formula & space group & system & theory & remark & average volume per atom [Å3/atom] & expt. \\
\hline
MgTe & P-3m1, #164 & - & HSE06+D3(BJ) & - & 30.6 & MgTe (P63mc): volume = 32.42 Å³/atom (diffraction) \\
Mg2ZrTaN4 & Imma & Imma order with 46% unlike pairs & r2SCAN meta-GGA & - & 10.9 & - \\
C5FeO5 & C2/c & at 3 GPa & r²SCAN+D3(BJ) & - & 12.8 & C5FeO5 (C2/c) at ambient pressure: volume = 16.01 Å³/atom (diffraction) \\
Cr8Pt & I4/mmm, #139 & - & SevenNet-l3i5 (machine-learned potential) & - & 12.1 & - \\
HfGeO4 & Cm, #8 & - & DFT (PBEsol) & - & 12.8 & HfGeO4 (I41/a): volume = 10.34 Å³/atom (diffraction) \\
Pb4Sn4S2Te5Se & P2/m, #10 & - & DFT (PBEsol) & - & 29.6 & - \\
H4MnAs3NS6 & R3 & +1.5% biaxial strain in the (0001) plane & r²SCAN+rVV10 & - & 18.0 & unstrained H4MnAs3NS6 (R3): volume = 17.63 Å³/atom (93 K, diffraction) \\
Mg2Pb3Se3S2 & Imm2, #44 & +0.75% uniaxial strain along [100] & HSE06 hybrid DFT & - & 25.0 & - \\
CsCl-type CsBr & Pm-3m, #221 & -0.8% biaxial strain in the (110) plane & vdW-DF2 & - & 42.7 & - \\
Na3CrH6 & C2/m, #12 & -0.5% biaxial strain in the (001) plane & SevenNet-l3i5 (machine-learned potential) & - & 11.5 & - \\
Au2AlInS4 & P2221 & - & DFT (PBEsol) & - & 21.9 & - \\
InAl4P2As3 & Imm2 & - & r2SCAN meta-GGA & - & 22.8 & - \\
Pb4SSe2Te & R3m & R3m order with 20% unlike pairs & GFN1-xTB (tight binding) & - & 26.3 & - \\
Bi2S3 & P31c, #159 & - & HSE06 hybrid DFT & - & 26.8 & Bi2S3 (Pnma): volume = 25.35 Å³/atom (diffraction) \\
Mn7In2O6 & C2/m, #12 & - & r2SCAN meta-GGA & - & 13.8 & - \\
YIn2Ga2N5 & Immm & - & MACE-MPA-0 (machine-learned potential) & - & 12.1 & - \\
Mg2SnSiN4 & I-4, #82 & - & DFT-LDA & - & 12.0 & - \\
C10H6As4Se4 & Fmmm, #69 & - & rVV10 & - & 17.1 & - \\
Pd15AgSn4 & P4/mmm, #123 & - & HSE06 hybrid DFT & - & 15.9 & - \\
Ta2Ti2Cu3 & P3m1, #156 & - & DFT (PBEsol) & - & 14.4 & - \\
K2AgYb3S6 & C2/m, #12 & - & HSE12 & - & 24.3 & - \\
CaAg2SnTe4 & I-42m & - & HSE06 hybrid DFT & - & 36.2 & - \\
Fe2B & I4/mcm, #140 & -1.2% biaxial strain in the (001) plane & r²SCAN+rVV10 & doubtful & 9.0 & unstrained Fe2B (I4/mcm): volume = 9.24 Å³/atom (diffraction) \\
Pb3Ge2Sn & I-4m2, #119 & -0.75% biaxial strain in the (001) plane & DFT (PBEsol) & - & 33.4 & - \\